Compound, Space group, System, lab value, Functional, Remark, Cell volume per atom [A^3/atom]
WAg, Cmmm, -, -, LDA, -, 15.6
WMo3N4, P3m1, "P3m1 ordering, 6% unlike pairs", -, LDA, -, 9.7
ZrSi (zirconium monosilicide), Cmmm, -, ZrSi (Cmcm): volume = 17.49 Å³/atom (diffraction), PBE+D2, doubtful: it relaxed to a cell whose proportions differ from the given one's by over 8%, 18.5
ScGaN2, Imma, -, -, PBEsol, -, 10.4
Ge2HfTiO6, I4mm, -, -, PBEsol, -, 12.8
TiGe3O8, C2/m, -, -, PBE, -, 10.0
CdO, F-43m, -1.5% biaxial strain in the (001) plane, unstrained CdO (Fm-3m): volume = 12.94 Å³/atom (diffraction), PBEsol, -, 16.2
Al5As3Sb2, R3m, -, -, MACE-MPA-0+D3(BJ) (machine-learned potential), -, 24.9
ScLuF6, P2/m, -, -, PBE, -, 13.3
Co2Ni2GeSi3, Pm, -, -, PBEsol, -, 11.9
ZnSiO3, Imm2, -, ZnSiO3 (C2/c): volume = 11.05 Å³/atom (diffraction), PET-OMAD-S (machine-learned potential), -, 8.7
In2AlSb3, P-3m1, -, -, PET-MAD-S 1.6 (machine-learned potential), -, 26.5
CdZnIn4O8, F-43m, +1.5% strain applied along the [001] axis, -, MACE-MPA-0 (machine-learned potential), -, 13.9
InGaTe2, I4/mcm, +0.8% strain applied along the [001] axis, -, PBE, -, 31.0
GeSiO4, P21, -, -, PBE, -, 15.4
Sb (antimony), Fm-3m, -, volume = 24.49 Å³/atom (diffraction), LDA, -, 26.4
TaNb3As2P2, Cm, -, -, PBEsol, -, 16.3
InGaAs2, Cm, -1% isotropic strain within the (001) plane, -, PBEsol, -, 25.0
ZrNbCN, P4mm, +1.5% isotropic strain within the (001) plane, -, PET-OMAD-S (machine-learned potential), -, 11.8
wurtzite tin carbide, -, -, -, PET-OMAD-S (machine-learned potential), -, 15.9
TiVN2, R-3m, -, -, r2SCAN, -, 9.1
BaSb2, Pa-3, -, BaSb2 (P21/m): volume = 35.13 Å³/atom (diffraction), PET-OMat-S (machine-learned potential), -, 47.6
SnPbSSe, P3m1, -, -, rev-vdW-DF2, -, 33.4
Sn2GeSi, P3m1, -, -, LAK, -, 29.4